Hf3Zr3TiN7 (I4mm, No. 107), -3.6% (100) biaxial strain / PET-MAD-S 1.6 (machine-learned potential) / mean atomic volume: 11.1 Å3/atom
cubic SrTiO3 (Pm-3m), at 4.5 GPa / GW (G₀W₀@PBE) / calculated VBM–CBM gap: 3.37 eV [lab value: SrTiO3 (cubic perovskite, Pm-3m) at ambient pressure: band gap = 3.1 eV]
RbCa4AsO3 (P-6m2), -0.8% uniaxial strain along [0001] / r2SCAN meta-GGA / calculated VBM–CBM gap: 1.71 eV
InGa2PBi2 (I-4m2, No. 119) / SCAN / density of states N(E) averaged over approximately EF ± 0.2 eV: 0.127 states/eV per atom
zinc silicate (I-42d, No. 122), -2% (001) biaxial strain / rigid-ion Morse (force field) / mean atomic volume: 11.2 Å3/atom [lab value: unstrained Zn2SiO4 (R-3): volume = 12.46 Å³/atom (diffraction)]
CuGaAsCl (I212121, No. 24), -0.8% (100) biaxial strain / PBE+D2 / calculated VBM–CBM gap: 0.23 eV
platinum monogermanide (P213, No. 198) / DFT-LDA / density of states N(E) averaged over approximately EF ± 0.2 eV: 0.300 states/eV per atom
Hf2Si3C5 (P3m1, No. 156) / GLLB-SC (remark: doubtful) / mh* (harmonic average over directions): 2.107 m_e
tin(II) sulfide, nanosheet, uniaxial ε = +3.2% along the shortest lattice translation / HSE06 hybrid DFT (remark: doubtful: the k-points may have missed a band edge, or a crossing of bands) / ionization potential (IP): 4.73 eV
cubic scandia (Ia-3, No. 206) / DFT (PBEsol) / ρ: 3.907 g cm⁻³ / average nearest-neighbour interatomic distance: 2.080 angstrom / cell parameter a: 9.788 angstrom / mean bond length between the Sc site and its 6 nearest neighbours: 2.109 angstrom [lab value: density = 3.864 g/cm³ (powder, given as specific gravity), a = 9.81 Å (body-centred cubic)]
Mo4SSe7 (P3m1, No. 156), -0.5% (0001) biaxial strain / PET-OMat-S+D3(BJ) (machine-learned potential) / ΔE vs. the undeformed cell: 0.655 meV per atom / average in-plane stress (σxx + σyy)/2 (tensile > 0): -1.092 GPa
In3PAsSb (Imm2), +0.75% biaxial strain in the (001) plane / TPSS / ΔE vs. the undeformed cell: 0.533 meV per atom / average in-plane stress (σxx + σyy)/2 (tensile > 0): 0.487 GPa
In3AlGaAs5 (Cm), -0.5% uniaxial strain along [010] / HSE06@PBE / calculated Eg^dir: 0.837 eV
Cu3SSe2 (P3m1, No. 156) / DFT (PBE) / mean atomic volume: 19.2 Å3/atom
monoclinic zirconium dioxide / DFT-LDA (remark: doubtful: it includes the strain energy of another functional's geometry) / E_form: -3.87 eV atom⁻¹ [lab value: formation enthalpy = -258.5 kcal/mol (monoclinic, 298 K)]
WMo3S6Se2 (Pm, No. 6), +1% [010] uniaxial strain, lateral dimensions fixed / PET-OMat-S+D3(BJ) (machine-learned potential) / ΔE vs. the undeformed cell: 1.151 meV per atom / uniaxial stress (+ tensile, − compressive): 1.976 GPa
Cu2ZnGeTe4 (I-42m, No. 121), +1% (001) biaxial strain, out-of-plane dimension fixed / DFT (PBEsol) / ΔE vs. the undeformed cell: 1.860 meV per atom / average in-plane stress (σxx + σyy)/2 (tensile > 0): 1.174 GPa
rutile (titania), shear strain of +0.75% between the [100] and [001] directions / DFT (PBEsol) / mh* (harmonic average over directions): 2.930 m_e / ΔE vs. the undeformed cell: 0.218 meV per atom / shear stress σs: 0.898 GPa [lab value: unstrained TiO2 (anatase, I41/amd): hole mass = 0.8 m_e]
Ta2As3 (C2/m, No. 12) / SevenNet-l3i5 (machine-learned potential) (remark: without LO-TO splitting) / ω_max(Γ): 266 cm⁻¹
Ni5Au3 (I4/mmm, No. 139), -2% (110) biaxial strain / DFT (PBE) / mean atomic volume: 13.4 Å3/atom
Li5Bi (R32, No. 155) / PET-MAD-S 1.6 (machine-learned potential) / E_form: -0.33 eV atom⁻¹
Cd3STe2 (Cm, No. 8) / r2SCAN+rVV10 / mh* (harmonic average over directions): 0.220 m_e
PbZn4Se5 (I4/mmm) / vdW-DF / density of states N(E) averaged over approximately EF ± 0.2 eV: 0.146 states/eV per atom
diaspore (HAlO2) / rSCAN / mean atomic volume: 7.3 Å3/atom [lab value: volume = 7.37 Å³/atom (diffraction)]